{"formula": "PbZnPF (100) surface", "sg": "P4/nmm", "case": "7.9 Å film", "xc": "HSE06@PBE", "calculated lowest direct band-gap energy E_dir [eV]": 1.937}
{"formula": "InGaAlSb3 (11-20) surface", "sg": "P3m1", "case": "8.9 Å film", "xc": "GGA-PBEsol", "calculated lowest direct band-gap energy E_dir [eV]": 1.062}
{"formula": "orthorhombic barium hydride", "xc": "optB88-vdW", "calculated lowest direct band-gap energy E_dir [eV]": 3.487}
{"formula": "ilmenite-type magnesium metasilicate (0001) surface", "case": "9.1 Å film", "lab value": "bulk MgSiO3 (enstatite, Pbca): band gap = 8.8 eV (300 K, normal-incidence specular reflectance)", "xc": "PBE0@PBE", "calculated lowest direct band-gap energy E_dir [eV]": 6.402}
{"formula": "2H-silicon carbide (11-20) surface", "case": "4.6 Å film, hydrogen-capped", "lab value": "bulk SiC (cubic, F-43m): smallest direct gap = 6.0 eV (300 K)", "xc": "GGA-PBEsol", "calculated lowest direct band-gap energy E_dir [eV]": 3.522}
{"formula": "ScIn2N3 (100) surface", "sg": "Cmc2_1", "case": "16.0 Å film", "xc": "HSE", "calculated lowest direct band-gap energy E_dir [eV]": 2.407}
{"formula": "indium phosphide", "case": "(110)-oriented film, about 13 Å thick, with Sb for the outermost P", "xc": "HSE06@PBE", "calculated lowest direct band-gap energy E_dir [eV]": 0.902}
{"formula": "ordered W0.5Mo0.5O3", "sg": "Pmc2_1", "case": "nanosheet, 2 layers", "xc": "HSE06@PBE", "calculated lowest direct band-gap energy E_dir [eV]": 3.314}
{"formula": "θ-alumina (001) surface", "sg": "C2/m", "case": "10.9 Å film", "lab value": "bulk Al2O3 (R-3c): band gap = 8.8 eV", "xc": "SCAN", "calculated lowest direct band-gap energy E_dir [eV]": 3.416}
{"formula": "CdSnSeTe", "sg": "R3m", "case": "(11-20) surface, 6.4 Å film", "xc": "DFT-LDA", "calculated lowest direct band-gap energy E_dir [eV]": 1.431}
{"formula": "TiSn2S3Se3", "sg": "R3", "case": "nanosheet, 2 layers", "xc": "HSE", "calculated lowest direct band-gap energy E_dir [eV]": 1.238}
{"formula": "thorium germanate (001) surface", "sg": "I4_1/a", "case": "8.6 Å film", "xc": "r2SCAN+D3(BJ)-ATM", "calculated lowest direct band-gap energy E_dir [eV]": 4.533}